Simulation summary

Compound & Symmetry & Case & Method & Remark & Result & measured \\
\hline
orthorhombic intermetallic Ag$_{3}$Cu$_{3}$Sn$_{2}$ & No. 25 & - & AM05 & - & D(E) averaged from about 0.2 eV below to about 0.2 eV above E$_{F}$ 0.267 states/eV per atom & - \\
trigonal ZnAl$_{2}$CGe & No. 156 & - & TPSS & - & D(E) averaged from about 0.2 eV below to about 0.2 eV above E$_{F}$ 0.425 states/eV per atom & - \\
orthorhombic Ba$_{2}$GaPO$_{6}$ & No. 25 & in the unit cell of Ba$_{2}$GaVO$_{6}$ & GGA-PBE & doubtful & D(E) averaged from about 0.2 eV below to about 0.2 eV above E$_{F}$ 0.044 states/eV per atom & - \\
hexagonal tantalum chromium nitride Ta$_{2}$CrN$_{3}$ & No. 189 & under an applied pressure of 12 GPa & LAK & - & D(E) averaged from about 0.2 eV below to about 0.2 eV above E$_{F}$ 0.218 states/eV per atom; spin polarisation of the electronic states near the Fermi level 54.96 %; largest single-site spin moment (m$_{max}$) 2.113 μ_B & - \\
orthorhombic intermetallic CoAg$_{3}$ & No. 65 & - & GGA-PBEsol & - & D(E) averaged from about 0.2 eV below to about 0.2 eV above E$_{F}$ 0.798 states/eV per atom; average Fermi velocity 4.024 10⁵ m/s; spin polarisation of the electronic states near the Fermi level -62.75 %; largest single-site spin moment (m$_{max}$) 1.771 μ_B & - \\
hexagonal intermetallic BeAl & No. 187 & under an applied pressure of 12 GPa & rev-vdW-DF2 & - & D(E) averaged from about 0.2 eV below to about 0.2 eV above E$_{F}$ 0.383 states/eV per atom; average Fermi velocity 11.37 10⁵ m/s & - \\
ZrWN & Cm & - & rev-vdW-DF2 & - & D(E) averaged from about 0.2 eV below to about 0.2 eV above E$_{F}$ 0.343 states/eV per atom & - \\
rhombohedral Ag$_{2}$Bi$_{2}$PNCl$_{2}$ & No. 160 & under an applied pressure of 1.5 GPa & LDA & - & D(E) averaged from about 0.2 eV below to about 0.2 eV above E$_{F}$ 0.400 states/eV per atom & - \\
trigonal HgGeBi$_{2}$ & No. 156 & in the unit cell of HgSiBi$_{2}$ & GGA-PBEsol & - & D(E) averaged from about 0.2 eV below to about 0.2 eV above E$_{F}$ 0.494 states/eV per atom; average Fermi velocity 4.714 10⁵ m/s & - \\
face-centered cubic magnesium & - & - & r2SCAN+D4 & - & D(E) averaged from about 0.2 eV below to about 0.2 eV above E$_{F}$ 0.438 states/eV per atom; average Fermi velocity 11.53 10⁵ m/s; G$_{VRH}$ 16.16 GPa; E$_{VRH}$ 42.66 GPa; elastic tensor component C$_{11}$ 47.79 GPa; elastic tensor component C$_{12}$ 35.27 GPa & Mg (P63/mmc): shear modulus 17.3 GPa (single crystal, Hill average of measured single-crystal constants); Mg (hcp, P63/mmc): Young's modulus 45 GPa (298 K) \\
cubic calcium titanium bismuth oxide Ca$_{2}$TiBiO$_{6}$ & No. 225 & in the unit cell of Sr$_{2}$TiBiO$_{6}$ & GGA-PBEsol & - & D(E) averaged from about 0.2 eV below to about 0.2 eV above E$_{F}$ 0.197 states/eV per atom & - \\
cubic lead(IV) iodide & No. 215 & - & rev-vdW-DF2 & - & D(E) averaged from about 0.2 eV below to about 0.2 eV above E$_{F}$ 0.996 states/eV per atom & - \\
hexagonal intermetallic TiMoRu$_{6}$ & No. 187 & - & LDA & - & D(E) averaged from about 0.2 eV below to about 0.2 eV above E$_{F}$ 1.257 states/eV per atom & - \\
Sr2RuSnO6 & I4/m & -1.6% biaxial strain in the (001) plane & GGA-PBEsol & - & D(E) averaged from about 0.2 eV below to about 0.2 eV above E$_{F}$ 0.505 states/eV per atom; spin polarisation of the electronic states near the Fermi level -99.57 %; largest single-site spin moment (m$_{max}$) 1.371 μ_B; ΔE vs. the undeformed cell 6.193 meV/atom; ⟨σ$_{∥}$⟩ (tension positive) -4.710 GPa & - \\
cubic Hf$_{4}$CN$_{3}$ & No. 221 & - & rev-vdW-DF2 & - & D(E) averaged from about 0.2 eV below to about 0.2 eV above E$_{F}$ 0.266 states/eV per atom & - \\
TiNbAl6 & C2/m & +2% biaxial strain in the (100) plane, other dimensions held & WC & - & D(E) averaged from about 0.2 eV below to about 0.2 eV above E$_{F}$ 0.348 states/eV per atom & - \\
tetragonal intermetallic Nb$_{2}$Cu & No. 123 & in the unit cell of Ga$_{2}$Cu & r²SCAN & - & D(E) averaged from about 0.2 eV below to about 0.2 eV above E$_{F}$ 0.610 states/eV per atom; average Fermi velocity 5.007 10⁵ m/s & - \\
monoclinic cobalt monogermanide & No. 12 & - & GGA-PBEsol & - & D(E) averaged from about 0.2 eV below to about 0.2 eV above E$_{F}$ 0.554 states/eV per atom & - \\
trigonal Si$_{4}$C$_{3}$Ge & No. 156 & - & GGA-PBE & - & D(E) averaged from about 0.2 eV below to about 0.2 eV above E$_{F}$ 0.216 states/eV per atom & - \\
rhombohedral cobalt nickel silicide Co$_{3}$NiSi$_{4}$ & No. 146 & under an applied pressure of 3 GPa & LDA & - & D(E) averaged from about 0.2 eV below to about 0.2 eV above E$_{F}$ 0.377 states/eV per atom & - \\
rhombohedral Hf$_{5}$CN$_{4}$ & No. 166 & biaxially strained by -0.75% in the (0001) plane & LDA & - & D(E) averaged from about 0.2 eV below to about 0.2 eV above E$_{F}$ 0.277 states/eV per atom; ΔE vs. the undeformed cell 2.377 meV/atom; ⟨σ$_{∥}$⟩ (tension positive) -4.047 GPa & - \\
AuAg3In & R3m & +1.5% biaxial strain in the (0001) plane, other dimensions held & r²SCAN & doubtful & D(E) averaged from about 0.2 eV below to about 0.2 eV above E$_{F}$ 0.318 states/eV per atom; ΔE vs. the undeformed cell 4.682 meV/atom & - \\
Ti3AlC & Pm-3m & - & LDA & - & D(E) averaged from about 0.2 eV below to about 0.2 eV above E$_{F}$ 0.564 states/eV per atom & - \\
L12 TiPt$_{3}$ & - & biaxially strained by -0.5% in the (110) plane & WC & doubtful: the k-mesh, or the interpolation on it, may be too coarse & D(E) averaged from about 0.2 eV below to about 0.2 eV above E$_{F}$ 0.363 states/eV per atom & - \\